Simulation summary

Calculations on Cu2PtPdO4 (P2/m) with optB88-vdW yield a calculated electronic band gap of 0.00 eV. Calculations on TlFe2Te3 (Cmcm) (↑↑↓↓ spin order) with HSEsol yield a calculated electronic band gap of 0.00 eV. Calculations on SnAuAs (C2) with HSE06 yield a calculated electronic band gap of 0.24 eV. Calculations on PbGeSeO6 (P312) (with the lattice vectors of PbGeTeO6) with AM05 yield a calculated electronic band gap of 1.19 eV. Calculations on PtHf2S6 (P-3m1) with vdW-DF3-opt1 yield a calculated electronic band gap of 0.58 eV. With DD-r2SCANH, we obtain for C28H20N2O2S2 (P21/c) (under 1 GPa) a calculated electronic band gap of 2.43 eV. With AM05, we obtain for Pt2Si3 (P63/mmc) (+1% [11-20] uniaxial strain, lateral dimensions fixed) a calculated electronic band gap of 0.00 eV. Calculations on ordered Sn0.25Ge0.75Te (Pmmm) with SCAN0 yield a calculated electronic band gap of 0.48 eV. Calculations on C9H6CrO3 (P21/m) (at 1 GPa) with TASK yield a calculated electronic band gap of 3.82 eV. With HSE12, we obtain for PdCu2Al3 (P4/mmm) (-1.6% biaxial strain in the (001) plane) a calculated electronic band gap of 0.00 eV. With HSE06, we obtain for Cu5Fe3 (P2/m) a calculated electronic band gap of 0.00 eV. Calculations on a 2D sheet of MoSnS4 (ε_biax = +3.2% in plane) with PBEsol+DMFT yield a calculated electronic band gap of 0.36 eV. With DD-r2SCANH, we obtain for NbY3O7 (Pnma) a calculated electronic band gap of 5.20 eV. With SG4, we obtain for α-plumbous oxide (P4/nmm) (shear strain of +6.75% between the [100] and [001] directions) a calculated electronic band gap of 1.16 eV. Measurements on unstrained PbO (tetragonal alpha-PbO, P4/nmm) find a band gap of 1.9 eV (optical measurement). With HSE06, we obtain for CuRuCaSi2 (I-4m2) (-1% biaxial strain parallel to (001)) a calculated electronic band gap of 0.00 eV. With PBEsol+SOC, we obtain for Al3MnY3Si2 (P-62m) a calculated electronic band gap of 0.00 eV. Calculations on Ti4EuBa3O10 (I4/mmm) with HISS yield a calculated electronic band gap of 0.00 eV. Calculations on ordered Mg0.5Hg0.25Zn0.25Te (Cm) with vdW-DF-cx yield a calculated electronic band gap of 1.10 eV. With HSE06, we obtain for 2H-caesium nickel fluoride (FM ordering) a calculated electronic band gap of 6.24 eV. With GLLB-SC, we obtain for AlAgMgSe3 (Cm) ([010] axis strained uniaxially by -1%) a calculated electronic band gap of 2.23 eV. With evGW0@r2SCAN, we obtain for AsS (arsenic(II) sulfide) (C2/c) (under 3 GPa) a calculated electronic band gap of 1.74 eV. Measurements on AsS (P21/c) at ambient pressure find a band gap of 2.4 eV (single crystal, photoconductivity threshold). Calculations on ZnZr3P (Cmcm) (with the lattice vectors of Zr3SiP) with HSEsol yield a calculated electronic band gap of 0.00 eV. Calculations on SnWSSe3 (Cm) with HSE06 yield a calculated electronic band gap of 0.00 eV. Calculations on WNbTaHfC4 (Cm) with HSE06 yield a calculated electronic band gap of 0.00 eV.